First-principles data

Task: estimate the PBEsol result for a neutral In vacancy in ScInN2 (R-3m) (28-atom cell) (remark: doubtful).
Answer: net spin moment of the cell 0.294 μB and largest spin moment on one atom 0.039 μB

Q: What does r2SCAN give for a (100)-oriented surface of Ba2TiMnSb4 (I-4m2) (11.1 Å thin film) (remark: doubtful)?
A: The work function is 3.70 eV.

Q: What does PET-OMat-S (machine-learned potential) give for ordered NbW0.5Mo1.5 (Cmm2)?
A: The bulk modulus is 226 GPa.

Q: What does PBE give for a neutral Pt-on-W antisite (site 2 of 2) in W2IrPt (Pmm2) (32-atom cell)?
A: The mean outward shift of the defect site's first shell of neighbours is 0.012 Å and the largest shift of a host atom is 0.040 Å.

Task: estimate the r2SCAN result for ordered Ga0.2Al0.8P (Imm2).
Answer: lattice constant a 3.872 Å, lattice constant b 19.35 Å and lattice constant c 5.472 Å

Q: What does PBE give for Nb5VN3 (Cm)?
A: The shortest distance between two atoms is 2.045 Å.

Task: estimate the PBE+D2 result for a (001)-oriented surface of ordered Mg0.6Zn0.4O (Immm) (15.1 Å thin film) (remark: doubtful: it includes the strain energy of another functional's geometry).
Answer: surface energy 1.90 J/m²

Task: estimate the HSE06@PBE result for a (110)-oriented surface of zinc-blende Si0.5Ge0.5 (F-43m) (hydrogen-terminated film, 9.9 Å thick).
Answer: electron affinity 3.17 eV

Q: What does PET-OMat-S (machine-learned potential) give for a (110)-oriented surface of zinc-blende AlP (7.8 Å thin film)?
A: The surface energy is 0.88 J/m².

Task: estimate the LDA result for Sn2GeSi3C6 (P-62m) (remark: doubtful: the cell and its end members may not have kept one structure).
Answer: energy of mixing from GeSiC2 and SnSiC2 in the P-6m2 structure -26.28 meV/atom

Q: What does PBE give for the (11-20) surface of Ga2AsSb (P3m1) (10.6 Å film)?
A: The surface energy is 0.37 J/m².

Q: What does PBE give for a neutral carbon vacancy (VC) (site 1 of 4) in TiSi3C4 (R3m) (supercell of 32 atoms) (remark: doubtful: the moment doesn't fit the electron count, so bands are partly filled on this k-mesh)?
A: The net spin moment of the cell is 0.625 μB and the largest spin moment on one atom is 0.084 μB.

Q: What does PBE give for a (010)-oriented surface of β-ZrSi (Cmcm) (9.9 Å thin film) (remark: doubtful: it includes the strain energy of another functional's geometry)?
A: The surface energy is 2.09 J/m².

Q: What does PBE+D3(BJ) give for neutral bismuth on the tellurium site (BiTe) (site 4 of 6) in Bi3SbTe6 (Cm) (relative to the pure elements, supercell of 30 atoms)?
A: The formation energy is 0.75 eV.

Task: estimate the r2SCAN result for a (11-20)-oriented surface of HfSiC2 (P3m1) (10.1 Å thin film).
Answer: ionization potential 3.84 eV

Q: What does r2SCAN give for a film, in (111) orientation, of Cr (approximately 7 Å thick, with Mo on the outermost Cr sites)?
A: The work function is 3.57 eV.

Task: estimate the PBE result for ordered Sn0.75Ge0.25Se (Cm).
Answer: calculated band gap 0.00 eV

Task: estimate the rev-vdW-DF2 result for a sheet of SnGeSeTe (Pm) (2 layers) (remark: doubtful).
Answer: electron affinity 3.53 eV

Q: What does PBEsol give for the (11-20) surface of CoPtSi4 (R-3m) (3.9 Å film)?
A: The mean distance to the nearest neighbour is 2.314 Å, the distance between the film's outermost nuclei is 1.982 Å and the shortest distance between two atoms is 2.269 Å.

Task: estimate the PBEsol result for SnPbSe2 (P4/mmm) (remark: doubtful).
Answer: shear modulus (Hill average) 30.03 GPa, Young's modulus (Hill average) 76.36 GPa, Poisson's ratio (Hill average) 0.271, longitudinal speed of sound in a polycrystal 3.613 km/s, transverse speed of sound in a polycrystal 2.024 km/s and elastic Debye temperature 222.5 K

Task: estimate the LDA result for a neutral Sn vacancy (site 2 of 6) in Sn3Ge2 (Cm) (30-atom cell).
Answer: net spin moment of the cell 0.000 μB and largest spin moment on one atom 0.000 μB

Task: estimate the r2SCAN result for Tl2Ga2SeS3 (Pma2) (remark: doubtful: it includes the strain energy of another functional's geometry).
Answer: formation energy -0.71 eV per atom

Q: What does optB86b-vdW give for the (001) surface of CoNiSi2 (P21) (13.4 Å film) (remark: doubtful: it includes the strain energy of another functional's geometry)?
A: The surface energy is 1.56 J/m².

Task: estimate the SevenNet-l3i5 (machine-learned potential) result for CrTi3ZrN5 (I4mm).
Answer: volume 10.2 Å³ per atom

Task: estimate the PBEsol result for ordered In0.5Ga0.25Al0.25As0.25P0.75 (Cm).
Answer: mean distance from As to its 4 nearest neighbours 2.496 Å and mean distance from P to its 4 nearest neighbours 2.470 Å

Q: What does PBE0@PBE give for orthorhombic Sb2Se3 (Pnma)?
A: The calculated band gap is 1.88 eV.
Experimentally, it has a band gap of 1.2 eV (300 K).

Task: estimate the r2SCAN+D3(BJ) result for a nanosheet of ZrPtS2Se2 (Pm) (1L nanosheet).
Answer: cleavage energy 0.39 J/m²

Q: What does PBE give for the (10-10) surface of wurtzite MgO (P63mc) (5.7 Å film)?
A: The electron affinity is 2.58 eV.
As measured, MgO (Fm-3m) has an electron affinity of 1 eV.

Q: What does LDA give for a (100)-oriented surface of rutile SnO2 (7.1 Å thin film)?
A: The ionization potential is 8.30 eV.
Experimentally, SnO2 (rutile, P42/mnm) has an ionisation energy of 8.5 eV.

Task: estimate the PBE result for a (001)-oriented surface of anatase-type ZrO2 (I4_1/amd) (5.4 Å thin film).
Answer: surface energy 1.09 J/m²
In experiments on ZrO2 (monoclinic, P21/c), the mean surface energy is 2.9 J/m² (surface enthalpy, hydrated surface, averaged over facets, calorimetry on nanoparticles).

Task: estimate the PBE0@PBE result for the (001) surface of HfOS (P213) (11.3 Å film).
Answer: calculated band gap 4.02 eV

Task: estimate the PBE+D3(BJ) result for Ba2LaSbO6 (C2/m).
Answer: volume 16.5 Å³ per atom